Simulation summary

Within HSE, AlB2P3 (P3m1) (remark: doubtful) is found to have a calculated smallest direct gap of 1.583 eV.
Within optB88-vdW, ordered Mg0.75Cd0.25S0.25Se0.25Te0.5 (Cm) (P = 1 GPa) is found to have a calculated smallest direct gap of 1.573 eV.
Within HSE06+D3, LaH2I (P-3m1) is found to have a calculated smallest direct gap of 3.471 eV.
Ba2BiTaO6 (R-3) was studied in HSE, where its calculated smallest direct gap equals 3.646 eV. As measured, Ba2BiTaO6 (R-3) has a band gap of 3.2 eV (film, 40 nm, optical absorption).
Within HSE, Ba3Sc2Cu2O5S2 (I4/mmm) (-1.5% uniaxial strain along [001]) is found to have a calculated smallest direct gap of 2.976 eV. Experimentally, unstrained Ba3Sc2Cu2O5S2 (I4/mmm) has a band gap of 3.27 eV (powder, diffuse reflectance).
Within GW (G0W0 from r2SCAN), Cd2ZnSe3 (Cmc21) (lattice parameters set to Cd2ZnS3 values) is found to have a calculated smallest direct gap of 2.224 eV. Experimentally, unstrained Cd2ZnSe3 (alloy, P63mc) has a band gap of 1.99 eV (295 K, photoluminescence).
Within HSE, wurtzite zinc(II) oxide (applied [0001]–[1-100] shear of +6.75%) is found to have a calculated smallest direct gap of 2.437 eV. As measured, unstrained ZnO (P63mc) has a band gap of 3.37 eV (300 K).
Within HSE06+D3(BJ), ordered MoS1.5Se0.5 (Pm) is found to have a calculated smallest direct gap of 2.047 eV.
Within DFT-LDA, Zn2ScGa3O8 (R-3m) is found to have a calculated smallest direct gap of 2.705 eV.
Within TM, LuSbI6 (C2) (+1% biaxial strain in the (001) plane) is found to have a calculated smallest direct gap of 2.619 eV.
Within HSE, In2GaAsSb2 (P-4m2) (at 4 GPa) is found to have a calculated smallest direct gap of 0.562 eV.
CaBeSi2As4 (I-4) was studied in DFT-LDA, where its calculated smallest direct gap equals 0.736 eV.